Formula  Space group  experiment  Functional  Result
nantokite (cuprous chloride)  -  band gap 3.4 eV  HSE06  computed least direct gap 2.44 eV
Fe4PtZr  F-43m, No. 216  -  r²SCAN  magnetic moment 1.6 μB/atom
Zr5OsSb3  P63/mcm  -  r²SCAN  magnetic moment 0.0 μB/atom
BCuZr  Pmmm, No. 47  -  r²SCAN  shear modulus 72 GPa; Young's modulus 188 GPa
Co2O6SrTe  R3, No. 146  -  r2SCAN+U  largest atomic moment 2.64 μB; magnetisation 0.00 T; lead of parallel spins over the best other order -5 meV per magnetic atom
MgMn2Ni2Ge2  P-4m2  -  r²SCAN  magnetic moment 1.1 μB/atom
Co3O8Sr3  P-3, No. 147  -  r²SCAN  magnetic moment 0.5 μB/atom
ilmenite silver metaantimonate  -  AgSbO3 (Fd-3m): volume 13.44 Å³/atom (298 K, diffraction)  r²SCAN  volume 14 Å³/atom
Co4NaO8  I4/m, No. 87  -  r²SCAN  density 5.17 g/cm³; energy above competing phases -24 meV/atom; cohesive energy 4.61 eV/atom; states at Fermi level 0.20 per eV per atom
ZrBiSb  Pnma  -  r²SCAN  volume 25 Å³/atom
antifluorite dilithium telluride  -  -  r2SCAN+rVV10  shear modulus 20 GPa; Young's modulus 49 GPa
Bi6Cu2Mn7Sb2  P-3m1, No. 164  -  r2SCAN+rVV10  density 8.79 g/cm³; cohesive energy 3.18 eV/atom; states at Fermi level 0.301 per eV per atom